GGA-PBEsol run on Cd2MgSeTe2 (Cm) (remark: without LO-TO splitting) finished: highest-frequency Γ mode without LO–TO splitting = 276 cm-1
r²SCAN run on Ni2VSi2 (I4/mmm, No. 139) finished: lowest q = 0 optical phonon frequency ν_opt (minus sign if imaginary) = 162.7 cm-1
r2SCAN+D3(BJ) run on WLaMgCaO6 (Cm, No. 8) finished: DOS within ~0.2 eV of E_F = 0.393 states/eV per atom
r²SCAN run on NbWGe2Si2 (Cm, No. 8) finished: room-temperature resistivity = 16.7 uOhm cm
r²SCAN run on Ga2NbMg (P4/mmm, No. 123) finished: DOS within ~0.2 eV of E_F = 0.450 states/eV per atom, average v_F = 5.957 10⁵ m/s, directionally averaged bare plasma frequency = 5.792 eV, unscreened plasma energy in the basal plane = 5.572 eV, intraband plasma frequency ω_p (E ∥ c) = 6.208 eV, ρ_0λ averaged over transport directions = 11.00 10⁻¹⁶ Ω m²
r²SCAN run on Ni2LuGe2 (Fmmm, No. 69) finished: cell volume per atom = 15.4 Å³ per atom
BLYP run on Mo2ScInO8 (P-3m1, No. 164) finished: cell volume per atom = 19.6 Å³ per atom
GGA-PBEsol run on CoSnCl5F (P1) finished: mean separation ⟨d⟩ between chlorine and its 2 closest neighbors = 2.418 Å
HSE run on ScAlRh2 (Immm) finished: computed bandgap energy = 0.00 eV
GGA-PBEsol run on Ba2CN2I2 (C2/m) finished: bulk modulus B_0 = 31 GPa
r2SCAN+D3(BJ)-ATM run on ZnCd2SeTe2 (I-4m2, No. 119), +2.4% shear strain between [001] and [100] finished: E(ε) − E(0) = 1.308 meV/atom, shearing stress (τ) = 0.574 GPa
r²SCAN run on Al3BP3Sb (Amm2, No. 38) finished: m_h* (harmonic average over directions) = 0.283 m_e
r²SCAN run on SnNiSc (P63mc, No. 186) finished: DOS within ~0.2 eV of E_F = 0.697 states/eV per atom, directionally averaged bare plasma frequency = 4.045 eV, unscreened plasma energy in the basal plane = 3.792 eV, intraband plasma frequency ω_p (E ∥ c) = 4.509 eV, ρ_0λ averaged over transport directions = 12.25 10⁻¹⁶ Ω m², in-plane ρλ product = 14.88 10⁻¹⁶ Ω m²
HSE run on NbAg2LiS4 (P-42m, No. 111) finished: maximum phonon frequency at Γ (simulation cell) = 445.3 cm-1
HISS+SOC run on tetragonal BaO2 (I4/mmm, No. 139) finished: computed bandgap energy = 4.56 eV
r2SCAN+rVV10+SOC run on Ta4NiIr7 (C2/m), -1% biaxial strain in the (001) plane finished: DOS within ~0.4 eV of E_F = 0.522 states/eV per atom, E(ε) − E(0) = 5.194 meV/atom, direction-averaged in-plane stress σ_ip (positive for tension) = -5.747 GPa
r²SCAN run on LaRbSeTe (R3m, No. 160) (remark: without LO-TO splitting) finished: highest-frequency Γ mode without LO–TO splitting = 154 cm-1
WC run on SrCaNBr (R-3m) (remark: doubtful: it includes the strain energy of another functional's geometry) finished: formation enthalpy = -1.50 eV atom⁻¹
HSE run on Mn2Pd2Sr2SiGe3 (C2, No. 5) (remark: doubtful) finished: cell volume per atom = 20.0 Å³ per atom
GGA-PBEsol run on CuGePS (R3m) finished: cell volume per atom = 18.4 Å³ per atom
rev-vdW-DF2 run on Ga2In2TeS3Se2 (P1) finished: m_h* (harmonic average over directions) = 1.223 m_e
LDA run on PtSi2 (Fm-3m, No. 225) finished: cell volume per atom = 15.7 Å³ per atom
r²SCAN run on ScGaAl2N4 (P2/m) (remark: without LO-TO splitting) finished: highest-frequency Γ mode without LO–TO splitting = 742 cm-1
GGA-PBEsol run on CaGa2SiN4 (I-42m), at 12 GPa finished: lowest q = 0 optical phonon frequency ν_opt (minus sign if imaginary) = 197.1 cm-1, average high-frequency dielectric constant = 5.946, n_∞ (orientational average) = 2.438, birefringence (n_e − n_o) = -0.091
rVV10 run on ScClI2 (C2/m, No. 12) finished: computed bandgap energy = 1.76 eV
r²SCAN run on AlScCO (P63mc, No. 186), +0.8% uniaxial strain along [1-100] finished: cell volume per atom = 11.7 Å³ per atom [experiment: unstrained AlScCO (R-3m): volume 11.55 Å³/atom (293 K, diffraction)]
r²SCAN run on ZnFeRuY2 (Imm2, No. 44) finished: computed bandgap energy = 0.00 eV
HSE run on Zn2MgSrHF7 (Amm2, No. 38) finished: volumetric mass density = 4.012 g/cm3, mean NN distance = 2.029 Å, a-axis lattice constant = 6.555 Å, lattice parameter b = 6.817 Å, c = 6.977 Å, mean separation ⟨d⟩ between fluorine and its 2 closest neighbors = 2.052 Å
GGA-PBEsol run on cinnabar-type CdTe (P3121) (remark: without LO-TO splitting) finished: highest-frequency Γ mode without LO–TO splitting = 168 cm-1 [experiment: CdTe (F-43m): highest zone-centre phonon 141 cm⁻¹ (Raman scattering)]
MACE-MPA-0 (machine-learned potential) run on Ga3IrLa (I4mm, No. 107) finished: C44 = 32.83 GPa, Poisson's ratio (Voigt–Reuss–Hill average) = 0.342, polycrystalline P-wave velocity = 3.540 km s⁻¹, transverse elastic wave velocity in the polycrystal = 1.735 km s⁻¹, elastic-constant Debye temperature T_D = 212.2 K
PET-OMat-S (machine-learned potential) run on Sc2S (P4/nmm, No. 129), +0.75% biaxial strain in the (100) plane finished: cell volume per atom = 21.0 Å³ per atom
r²SCAN run on SnPbSc2O6 (R-3, No. 148) finished: computed bandgap energy = 3.75 eV